{"compound": "C49 zirconium disilicide", "method": "vdW-DF2", "mean atomic volume [Å³ per atom]": 18.2, "measured": "volume = 16.71 Å³/atom (diffraction)"}
{"compound": "TiHfSn₂O₆", "space_group": "Amm2, orthorhombic", "method": "PW91", "mean atomic volume [Å³ per atom]": 13.9}
{"compound": "SnSiO₄", "space_group": "I4₁md, tetragonal", "system": "-0.5% uniaxial strain parallel to [001]", "method": "rigid-ion Morse (force field)", "mean atomic volume [Å³ per atom]": 10.2}
{"compound": "Fe₂LaSi₂", "space_group": "I4/mmm, tetragonal", "method": "r2SCAN", "mean atomic volume [Å³ per atom]": 16.2}